HSEsol predicts that V$_5$RuSi$_2$ (space group P$\bar{4}$m2) (same cell size and shape as V$_5$RuGe$_2$) has a computed bandgap energy of 0.00 eV.
In experiments on CaF2 (Fm-3m), the band gap is 11.92 eV. DFT-HSE06 gives Ni2In-type CaF2 (space group P63/mmc) a computed bandgap energy of 8.32 eV.
evGW0@r2SCAN gives Ca2TiPtO6 (space group I4/m) a computed bandgap energy of 2.98 eV.
As measured, PdSeO3 (P21/m) has an optical gap of 2.71 eV (nanostructure, 2 layers, UV-vis absorption). DFT-HSE06 gives PdSeO$_3$ (space group P2$_1$/m) ((001) biaxial strain, ε = -2.4%) a computed bandgap energy of 2.63 eV.